Simulation summary

Q: What does SevenNet-0 (machine-learned potential) give for Sr4AuHg3 [Pmm2, No. 25]?
A: The bulk modulus B is 29 GPa.

Q: What does HSE06 give for RbKSrCr2O8 [R3m, No. 160] (+4.5% biaxial strain in the (0001) plane, other dimensions held)?
A: The mean nearest-neighbour distance is 1.864 Å, the shortest Cr–X distance (X in the first shell) is 1.597 Å and the d_max from Cr to its first coordination shell is 1.643 Å.

Task: estimate the PBEsol result for Ba3Sc2Cu2O5S2 [I4/mmm, No. 139].
Answer: CBM effective mass 0.46 m0

Q: What does PBEsol give for Ir3Si [I4/mcm, No. 140] (-3% biaxial strain in the (110) plane)?
A: The atomic volume is 13.2 Å^3/atom.

Q: What does MACE-MPA-0 (machine-learned potential) give for Mg4Pb [P-3m1, No. 164]?
A: The bulk modulus B is 37 GPa.

Q: What does rMS-RPBEl give for Ru7Ga3 [C2/m, No. 12]?
A: The density of states within about 0.2 eV of the Fermi energy is 0.749 states/eV per atom.

Q: What does HSE06 give for LaInWO6 [P312, No. 149]?
A: The atomic volume is 14.3 Å^3/atom.

Q: What does CHGNet 0.3.0 (machine-learned potential) give for ordered Ga0.4Al0.6N [Imm2, No. 44] (+4.5% shear strain between [001] and [100])?
A: The strain energy is 7.140 meV/atom and the stress in shear is 4.562 GPa.

Q: What does r2SCAN give for Cu4Cd3SnBi4 [P-43m, No. 215]?
A: The density of states within about 0.4 eV of the Fermi energy is 0.340 states/eV per atom.

Task: estimate the PET-OMat-S (machine-learned potential) result for Hf6TlGaN [F-43m, No. 216].
Answer: polycrystalline longitudinal sound velocity 3.668 km s⁻¹, polycrystalline shear wave velocity 1.663 km s⁻¹ and Debye temperature from elastic wave velocities 208.7 K

Q: What does r2SCAN give for Li3MgPt4Zn4 [Cm, No. 8]?
A: The Debye temperature from elastic wave velocities is 281.4 K.

Task: estimate the r2SCAN result for BN [F-43m].
Answer: atomic volume 5.9 Å^3/atom
In the lab, BN (F-43m) shows a volume of 5.91 Å³/atom (diffraction).

Q: What does SevenNet-l3i5 (machine-learned potential) give for L12 FePd3 [Pm-3m] (at 2.5 GPa)?
A: The atomic volume is 14.6 Å^3/atom.

Task: estimate the Stillinger-Weber (force field) result for Cd5Hg2Te7 [R3m].
Answer: atomic volume 33.9 Å^3/atom

Task: estimate the r2SCAN result for Cu4Al2InBS8 [C2, No. 5] (+1% biaxial strain in the (001) plane, other dimensions held).
Answer: hole effective mass (harmonic mean over directions) 0.927 m0, strain energy 2.081 meV/atom and mean in-plane stress σ_∥ (positive = tensile) 1.994 GPa

Q: What does PBEsol+SOC give for orthorhombic copper metagermanate (+4.5% shear strain between [001] and [100])?
A: The density of states within about 0.2 eV of the Fermi energy is 0.220 states/eV per atom, the max. atomic spin moment m_s is 0.604 μB and the max. abs. orbital moment on a single atom is 0.040 μB.

Task: estimate the PBEsol+SOC result for CoPd [Pmma] (-3% biaxial strain in the (001) plane).
Answer: calculated band-gap energy 0.00 eV
In experiments on unstrained Pd0.5Co0.5 (alloy), the band gap is 0 eV (metallic, no gap).

Task: estimate the BEEF-vdW result for MnIr2Ga4 [R-3m, No. 166].
Answer: formation enthalpy -0.38 eV atom⁻¹

Q: What does PET-OMat-S (machine-learned potential) give for orthorhombic MgSiN2 [Pna21] (+1.6% uniaxial strain along [001], other dimensions held)?
A: The strain energy is 2.691 meV/atom and the tension-positive uniaxial stress is 5.003 GPa.

Q: What does SevenNet-0 (machine-learned potential) give for Zr2TlN [P63/mmc, No. 194] (remark: without LO-TO splitting)?
A: The highest-frequency Γ mode without LO–TO splitting is 403 cm^-1.

Q: What does HSE06 give for LiYbAu2P2 [P-3m1, No. 164]?
A: The calculated band-gap energy is 0.00 eV.

Task: estimate the PBEsol result for TiGe3 [Cmcm].
Answer: density of states within about 0.2 eV of the Fermi energy 0.377 states/eV per atom

Q: What does PBEsol give for Cu2HgGeS2Te2 [C2]?
A: The formation enthalpy is -0.19 eV atom⁻¹.

Q: What does MACE-MPA-0 (machine-learned potential) give for PbZrS3 [Pm-3m, No. 221]?
A: The polycrystalline longitudinal sound velocity is 4.290 km s⁻¹, the polycrystalline shear wave velocity is 2.098 km s⁻¹ and the Debye temperature from elastic wave velocities is 240.0 K.

Task: estimate the PBEsol result for Rb2Ag2HfTe4 [C2/m, No. 12].
Answer: atomic volume 30.5 Å^3/atom

Q: What does r2SCAN give for Fe4PtPd2Ni3 [P4mm, No. 99]?
A: The polycrystalline shear wave velocity is 2.543 km s⁻¹ and the Debye temperature from elastic wave velocities is 365.1 K.

Task: estimate the PBEsol result for PdCu [Pnma, No. 62] (remark: doubtful).
Answer: density of states within about 0.4 eV of the Fermi energy 0.783 states/eV per atom

Q: What does PET-OMAD-S (machine-learned potential) give for KNaBa2Br6 [R3, No. 146]?
A: The formation enthalpy is -2.06 eV atom⁻¹.

Q: What does rev-vdW-DF2 give for KOsOBr4 [C2/m, No. 12] (-2.4% uniaxial strain along [001])?
A: The atomic volume is 24.8 Å^3/atom.

Task: estimate the MS1 result for Pb2Hg2SeTe3 [P-4m2, No. 115].
Answer: hole effective mass (harmonic mean over directions) 0.406 m0

Q: What does r2SCAN give for CoNiZrSi2 [F222, No. 22]?
A: The mass density is 6.566 g/cm3, the mean nearest-neighbour distance is 2.358 Å, the a-axis length is 5.243 Å, the lattice parameter b is 9.700 Å, the lattice parameter c is 15.82 Å and the ⟨d_NN⟩ (Ni site, 8-fold coordination) is 2.442 Å.

Q: What does PET-OMAD-S (machine-learned potential) give for Rb4O8ICl3 [Imm2, No. 44] (-2% uniaxial strain along [010])?
A: The strain energy is 0.658 meV/atom and the tension-positive uniaxial stress is -0.495 GPa.